First-principles data

Formula & Symmetry & Case & experimental value & Theory & Remark & Result \\
\hline
HfZrN2 & P-6m2, No. 187 & - & - & r2SCAN & - & density of electronic states g(E) within roughly 0.2 eV on either side of the Fermi level 0.260 states/eV per atom \\
VZrC2 & P4/mmm, No. 123 & on the lattice of HfZrC2 & - & PBEsol & - & density of electronic states g(E) within roughly 0.2 eV on either side of the Fermi level 0.587 states/eV per atom; mean Fermi speed 3.457 10⁵ m/s; largest local spin magnetic moment μ_spin 0.001 Bohr magnetons \\
NiSi2 & I4/mcm & - & - & PBEsol & - & density of electronic states g(E) within roughly 0.2 eV on either side of the Fermi level 0.305 states/eV per atom \\
VMoN2 & P-3m1, No. 164 & +2% uniaxial strain along [0001] & - & PBEsol & - & density of electronic states g(E) within roughly 0.2 eV on either side of the Fermi level 0.474 states/eV per atom; mean Fermi speed 5.027 10⁵ m/s; E_strained − E_unstrained 8.265 meV per atom; uniaxial stress (tension positive) 14.72 GPa \\
SnSiC2 & Pmm2, No. 25 & - & - & PBEsol & doubtful: the k-mesh, or the interpolation on it, may be too coarse & density of electronic states g(E) within roughly 0.2 eV on either side of the Fermi level 0.336 states/eV per atom \\
ScVAlAs & Pm, No. 6 & +1.12% shear strain between [100] and [010] & - & PBE & - & density of electronic states g(E) within roughly 0.2 eV on either side of the Fermi level 0.479 states/eV per atom \\
KMnP & P4/nmm, No. 129 & - & ordered moment = 3.96 μB (powder, for Mn, 12 K, neutron diffraction) & LAK & not the ground state & density of electronic states g(E) within roughly 0.2 eV on either side of the Fermi level 0.580 states/eV per atom; near-EF spin polarization 11.52 %; largest local spin magnetic moment μ_spin 3.011 Bohr magnetons \\
CoNi2Si6 & Immm, No. 71 & at 10 GPa & - & PBEsol & - & density of electronic states g(E) within roughly 0.2 eV on either side of the Fermi level 0.124 states/eV per atom \\
TaNbCN & P3m1, No. 156 & at 2.5 GPa & - & PBEsol & - & density of electronic states g(E) within roughly 0.2 eV on either side of the Fermi level 0.393 states/eV per atom; mean Fermi speed 4.658 10⁵ m/s \\
B2 NiMn & - & - & - & revPBE & - & density of electronic states g(E) within roughly 0.2 eV on either side of the Fermi level 0.720 states/eV per atom; mean Fermi speed 3.595 10⁵ m/s; near-EF spin polarization -61.68 %; largest local spin magnetic moment μ_spin 3.575 Bohr magnetons \\
CoNi2Ge6 & I4/mmm, No. 139 & +0.5% biaxial strain in the (001) plane & - & PBEsol & - & density of electronic states g(E) within roughly 0.2 eV on either side of the Fermi level 0.390 states/eV per atom; E_strained − E_unstrained 0.442 meV per atom; average of the two in-plane principal stresses (tension taken as positive) 0.791 GPa \\
NbTi5C2N2 & C2, No. 5 & +1% biaxial strain in the (001) plane & - & PBEsol & - & density of electronic states g(E) within roughly 0.2 eV on either side of the Fermi level 0.613 states/eV per atom; E_strained − E_unstrained 3.206 meV per atom; average of the two in-plane principal stresses (tension taken as positive) 4.521 GPa \\
HfZrV2Si4 & Pm, No. 6 & on the lattice of HfZrTi2Si4 & - & PBE & - & density of electronic states g(E) within roughly 0.2 eV on either side of the Fermi level 0.681 states/eV per atom \\
Ru3Ge & Pm-3m, No. 221 & - & - & PBE & - & density of electronic states g(E) within roughly 0.2 eV on either side of the Fermi level 1.754 states/eV per atom; mean Fermi speed 2.510 10⁵ m/s \\
Si4C3Ge & Cm & - & - & optB88-vdW & - & density of electronic states g(E) within roughly 0.2 eV on either side of the Fermi level 0.107 states/eV per atom \\
NbS2 (niobium disulphide) & - & freestanding sheet & - & PBE & - & density of electronic states g(E) within roughly 0.2 eV on either side of the Fermi level 0.592 states/eV per atom; mean in-plane stiffness (2D Young's modulus) 84.38 N/m \\
V6AlSb & Pm-3, No. 200 & +3% biaxial strain in the (111) plane, other dimensions held & - & PBE & - & density of electronic states g(E) within roughly 0.2 eV on either side of the Fermi level 1.519 states/eV per atom; E_strained − E_unstrained 24.81 meV per atom; average of the two in-plane principal stresses (tension taken as positive) 8.954 GPa \\
CuSnO2 & P4mm, No. 99 & -3.6% biaxial strain in the (001) plane, other dimensions held & - & r²SCAN+D3(BJ) & doubtful: it relaxed to a cell whose proportions differ from the given one's by over 8% & density of electronic states g(E) within roughly 0.2 eV on either side of the Fermi level 0.234 states/eV per atom; mean Fermi speed 5.115 10⁵ m/s; E_strained − E_unstrained 41.81 meV per atom; average of the two in-plane principal stresses (tension taken as positive) -11.62 GPa \\
Ag3Cu3Al2 & R-3m, No. 166 & - & - & PBE & doubtful: the k-mesh, or the interpolation on it, may be too coarse & density of electronic states g(E) within roughly 0.2 eV on either side of the Fermi level 0.282 states/eV per atom \\
β-FeB & Pnma & +0.8% biaxial strain in the (001) plane & unstrained FeB (Pnma): ordered moment = 1.1 μB (for Fe, 4 K, magnetisation) & PBEsol & - & density of electronic states g(E) within roughly 0.2 eV on either side of the Fermi level 0.796 states/eV per atom; near-EF spin polarization -74.75 %; largest local spin magnetic moment μ_spin 1.198 Bohr magnetons; E_strained − E_unstrained 1.481 meV per atom; average of the two in-plane principal stresses (tension taken as positive) 4.226 GPa \\
CrAlB3 & Cm & - & - & SCAN & doubtful & density of electronic states g(E) within roughly 0.2 eV on either side of the Fermi level 0.140 states/eV per atom \\
L12 CuPt3 & Pm-3m, No. 221 & - & - & PBE & - & density of electronic states g(E) within roughly 0.2 eV on either side of the Fermi level 0.857 states/eV per atom; Voigt–Reuss–Hill shear modulus 75.85 GPa; Young's modulus (Voigt–Reuss–Hill average) 204.4 GPa; elastic stiffness c11 294.2 GPa; elastic stiffness c12 188.6 GPa; elastic stiffness c44 96.68 GPa \\
HfTi2CN2 & P3m1, No. 156 & on the lattice of HfZr2CN2 & - & optB88-vdW & - & density of electronic states g(E) within roughly 0.2 eV on either side of the Fermi level 0.435 states/eV per atom \\
MoSi2C3 & Imm2 & -2.25% uniaxial strain along [100] & - & PBE & - & density of electronic states g(E) within roughly 0.2 eV on either side of the Fermi level 0.375 states/eV per atom; E_strained − E_unstrained 6.020 meV per atom; uniaxial stress (tension positive) -7.480 GPa \\
Ta (tantalum metal) & Im-3m, No. 229 & - & - & LDA & - & density of electronic states g(E) within roughly 0.2 eV on either side of the Fermi level 1.373 states/eV per atom; mean Fermi speed 5.901 10⁵ m/s \\
BSb (boron antimonide) & Pm-3m, No. 221 & - & - & PBEsol & - & density of electronic states g(E) within roughly 0.2 eV on either side of the Fermi level 0.484 states/eV per atom; mean Fermi speed 13.63 10⁵ m/s \\
AuAgIn6 & R-3m, No. 166 & - & - & PBE & - & density of electronic states g(E) within roughly 0.2 eV on either side of the Fermi level 0.430 states/eV per atom \\
HfNi4Sn & F-43m, No. 216 & - & - & rev-vdW-DF2 & - & density of electronic states g(E) within roughly 0.2 eV on either side of the Fermi level 0.886 states/eV per atom \\
TiNbC2 & P4/mmm, No. 123 & +3% biaxial strain in the (001) plane & - & PBE+SOC & - & density of electronic states g(E) within roughly 0.2 eV on either side of the Fermi level 0.342 states/eV per atom; mean Fermi speed 6.221 10⁵ m/s \\
BaFe2ZrO6 & P4/mmm, No. 123 & - & - & PBE & - & density of electronic states g(E) within roughly 0.2 eV on either side of the Fermi level 0.522 states/eV per atom; near-EF spin polarization -62.12 %; largest local spin magnetic moment μ_spin 2.182 Bohr magnetons \\
NbMo & Cmmm, No. 65 & +0.75% shear strain between [010] and [100] & - & PBEsol & - & density of electronic states g(E) within roughly 0.2 eV on either side of the Fermi level 0.607 states/eV per atom; mean Fermi speed 7.871 10⁵ m/s; E_strained − E_unstrained 0.157 meV per atom; shear stress τ 0.409 GPa \\
Mn2PAs & Pmn2_1, No. 31 & +1.5% biaxial strain in the (001) plane & - & PBE & doubtful: the average over energy may be far from the value at the Fermi level itself, and can even change the other way & density of electronic states g(E) within roughly 0.2 eV on either side of the Fermi level 0.544 states/eV per atom \\